{"compound": "CaAg6Sb2", "space_group": "P4/mmm", "method": "r2SCAN-L", "density of states within about 0.2 eV of the Fermi energy [states/eV per atom]": 0.328}
{"compound": "intermetallic AuNi2Sn2", "space_group": "Pmma", "method": "DFT-r2SCAN", "density of states within about 0.2 eV of the Fermi energy [states/eV per atom]": 0.413}
{"compound": "TiRhCo2", "space_group": "P4/mmm", "method": "DFT-PBEsol", "density of states within about 0.2 eV of the Fermi energy [states/eV per atom]": 1.267, "mean magnitude of the group velocity on the Fermi surface [10⁵ m/s]": 2.720, "Voigt–Reuss–Hill shear modulus [GPa]": 123.7, "Young's modulus E in the Hill approximation [GPa]": 317.7, "stiffness matrix element C11 [GPa]": 347.3, "stiffness matrix element C12 [GPa]": 201.8}
{"compound": "MgCdSn2O4 (magnesium cadmium tin oxide)", "space_group": "Cmmm", "method": "DFT-PBEsol", "density of states within about 0.2 eV of the Fermi energy [states/eV per atom]": 0.219}
{"compound": "intermetallic NdCuSn3", "space_group": "I4mm", "method": "DFT-PBEsol", "remark": "not the ground state; doubtful: the run may have ended in a false, metastable or unconverged electronic or spin state", "density of states within about 0.2 eV of the Fermi energy [states/eV per atom]": 2.011, "spin polarisation of the electronic states near the Fermi level [%]": 83.37}
{"compound": "Ta3CrAl2C2 (tantalum chromium aluminum carbide)", "space_group": "P3m1", "method": "HISS", "density of states within about 0.2 eV of the Fermi energy [states/eV per atom]": 0.248, "Voigt–Reuss–Hill shear modulus [GPa]": 137.9, "Young's modulus E in the Hill approximation [GPa]": 340.7, "stiffness matrix element C11 [GPa]": 372.1, "stiffness matrix element C12 [GPa]": 133.1, "stiffness matrix element C13 [GPa]": 141.9}
{"compound": "intermetallic Rh2Ni3", "space_group": "I4/mmm", "method": "WC", "density of states within about 0.2 eV of the Fermi energy [states/eV per atom]": 1.877, "spin polarisation of the electronic states near the Fermi level [%]": -15.32, "maximum local spin moment [μB]": 0.569}
{"compound": "LaAu6Si2 (lanthanum gold silicide)", "space_group": "P4/mmm", "method": "DFT-HSE06", "density of states within about 0.2 eV of the Fermi energy [states/eV per atom]": 0.324}
{"compound": "intermetallic Ti3Mo5", "space_group": "Im-3m", "method": "r2SCAN+rVV10", "density of states within about 0.2 eV of the Fermi energy [states/eV per atom]": 1.291}
{"compound": "WSnS4 (tungsten tin sulfide)", "space_group": "Cm", "method": "DFT-r2SCAN", "density of states within about 0.2 eV of the Fermi energy [states/eV per atom]": 0.252}
{"compound": "MnIr2Ge (manganese iridium germanide)", "space_group": "Fm-3m", "method": "DFT-HSE06", "density of states within about 0.2 eV of the Fermi energy [states/eV per atom]": 0.238, "spin polarisation of the electronic states near the Fermi level [%]": 94.90, "maximum local spin moment [μB]": 4.086}
{"compound": "InB3N3Sb", "space_group": "P3m1", "method": "rMS-RPBEl", "density of states within about 0.2 eV of the Fermi energy [states/eV per atom]": 0.091}
{"compound": "intermetallic MnPt2Co3", "space_group": "C2/m", "system": "+0.75% [010] uniaxial strain", "method": "DFT-HSE06", "remark": "doubtful: the cell isn't fully relaxed", "density of states within about 0.2 eV of the Fermi energy [states/eV per atom]": 0.297, "spin polarisation of the electronic states near the Fermi level [%]": -33.22, "maximum local spin moment [μB]": 4.163, "elastic strain energy [meV atom⁻¹]": 7.240, "axial stress under uniaxial loading (tensile positive) [GPa]": -1.409}
{"compound": "YSc2InN (yttrium scandium indium nitride)", "space_group": "P4/mmm", "method": "DFT-HSE06", "density of states within about 0.2 eV of the Fermi energy [states/eV per atom]": 0.376}
{"compound": "intermetallic CoCu2Al3", "space_group": "P4/mmm", "method": "DFT-PBEsol", "density of states within about 0.2 eV of the Fermi energy [states/eV per atom]": 0.361, "spin polarisation of the electronic states near the Fermi level [%]": -14.60, "maximum local spin moment [μB]": 0.445}
{"compound": "intermetallic MoIr3Mn2", "space_group": "C2/m", "method": "DFT-r2SCAN", "remark": "not the ground state; doubtful", "density of states within about 0.2 eV of the Fermi energy [states/eV per atom]": 0.834, "spin polarisation of the electronic states near the Fermi level [%]": -4.27}
{"compound": "SrNi2P2", "space_group": "I4/mmm", "system": "+2.4% biaxial strain in the (110) plane, other dimensions held", "method": "rSCAN", "density of states within about 0.2 eV of the Fermi energy [states/eV per atom]": 0.608}
{"compound": "L12 SnNi3", "space_group": "Pm-3m", "method": "PBEsol+SOC", "density of states within about 0.2 eV of the Fermi energy [states/eV per atom]": 0.695}
{"compound": "NbSiSe", "space_group": "P4/nmm", "system": "(001) biaxial strain, ε∥ = +1.6%, ε⊥ = 0", "method": "DFT (LDA)", "density of states within about 0.2 eV of the Fermi energy [states/eV per atom]": 0.444}
{"compound": "intermetallic IrPt5", "space_group": "C2/m", "system": "12 GPa", "method": "DFT (LDA)", "density of states within about 0.2 eV of the Fermi energy [states/eV per atom]": 1.515}
{"compound": "Tm2O2Se", "space_group": "P-3m1", "method": "DFT-PBEsol", "density of states within about 0.2 eV of the Fermi energy [states/eV per atom]": 3.023, "spin polarisation of the electronic states near the Fermi level [%]": -94.71, "maximum local spin moment [μB]": 1.723}
{"compound": "rock-salt HfN", "space_group": "Fm-3m", "method": "DFT-r2SCAN", "density of states within about 0.2 eV of the Fermi energy [states/eV per atom]": 0.298, "mean magnitude of the group velocity on the Fermi surface [10⁵ m/s]": 11.08, "Voigt–Reuss–Hill shear modulus [GPa]": 164.7, "Young's modulus E in the Hill approximation [GPa]": 414.0, "stiffness matrix element C11 [GPa]": 615.3, "stiffness matrix element C12 [GPa]": 117.7, "experimental value": "shear modulus 174 GPa (rock salt), Young's modulus 464 GPa (NaCl type), C11 679 GPa (295 K, neutron scattering), C12 119 GPa (rock salt)"}
{"compound": "CuBaOH", "space_group": "P4/nmm", "method": "DFT-HSE06", "density of states within about 0.2 eV of the Fermi energy [states/eV per atom]": 0.016}
{"compound": "corundum-type V2O3", "space_group": "R-3c", "system": "-0.5% biaxial strain in the (11-20) plane", "method": "DFT-r2SCAN", "density of states within about 0.2 eV of the Fermi energy [states/eV per atom]": 0.515, "spin polarisation of the electronic states near the Fermi level [%]": 100, "maximum local spin moment [μB]": 1.904, "elastic strain energy [meV atom⁻¹]": 0.295, "mean in-plane stress (negative in compression) [GPa]": -0.596, "experimental value": "unstrained V2O3 (R-3c): ordered moment 1.2 μB (for V)"}
{"compound": "EuAu3Ga", "space_group": "I4mm", "method": "DFT-r2SCAN", "density of states within about 0.2 eV of the Fermi energy [states/eV per atom]": 0.894, "spin polarisation of the electronic states near the Fermi level [%]": 57.74, "maximum local spin moment [μB]": 6.492}
{"compound": "AgTlO2 (silver thallium oxide)", "space_group": "R-3m", "system": "+3.6% equibiaxial strain in (11-20)", "method": "SCAN", "density of states within about 0.2 eV of the Fermi energy [states/eV per atom]": 0.197, "mean magnitude of the group velocity on the Fermi surface [10⁵ m/s]": 2.319}
{"compound": "intermetallic Nb3W", "space_group": "Immm", "method": "TPSS", "density of states within about 0.2 eV of the Fermi energy [states/eV per atom]": 1.051, "mean magnitude of the group velocity on the Fermi surface [10⁵ m/s]": 4.682}
{"compound": "Cu2ZnSnS4", "space_group": "P-42m", "method": "DFT-PBEsol", "density of states within about 0.2 eV of the Fermi energy [states/eV per atom]": 0.070}
{"compound": "GeSiC3", "space_group": "Imm2", "method": "DFT-PBEsol", "density of states within about 0.2 eV of the Fermi energy [states/eV per atom]": 0.082}
{"compound": "intermetallic SrMgPd2Hg", "space_group": "I-4m2", "method": "DFT (LDA)", "density of states within about 0.2 eV of the Fermi energy [states/eV per atom]": 0.373}
{"compound": "intermetallic Ti2Sn", "space_group": "P6_3/mmc", "system": "-1.2% equibiaxial strain in (10-10)", "method": "DFT (LDA)", "density of states within about 0.2 eV of the Fermi energy [states/eV per atom]": 0.559, "elastic strain energy [meV atom⁻¹]": 3.863, "mean in-plane stress (negative in compression) [GPa]": -3.033}
{"compound": "intermetallic VPt5", "space_group": "P4/mmm", "method": "MS1", "density of states within about 0.2 eV of the Fermi energy [states/eV per atom]": 1.079}